{"formula": "epsilon-Ti2N", "sg": "#136", "case": "-1% equibiaxial strain in (001)", "xc": "DFT (PBE)", "cell volume per atom [Å3/atom]": 12, "observed": "unstrained Ti2N (P42/mnm): volume 12.37 Å³/atom (diffraction)"}
{"formula": "Ga2AlPAs2", "sg": "#119", "case": "uniaxially strained by +1.5% along [100]", "xc": "PET-OMAD-S+D3(BJ) (machine-learned potential)", "cell volume per atom [Å3/atom]": 21}
{"formula": "IrNiGeSi", "sg": "P21/m", "xc": "PET-OMat-S (machine-learned potential)", "cell volume per atom [Å3/atom]": 14}
{"formula": "SiO2", "sg": "#64", "xc": "non-SCC DFTB (tight binding)", "cell volume per atom [Å3/atom]": 16, "observed": "SiO2 (P3221): volume 12.56 Å³/atom (298 K, diffraction)"}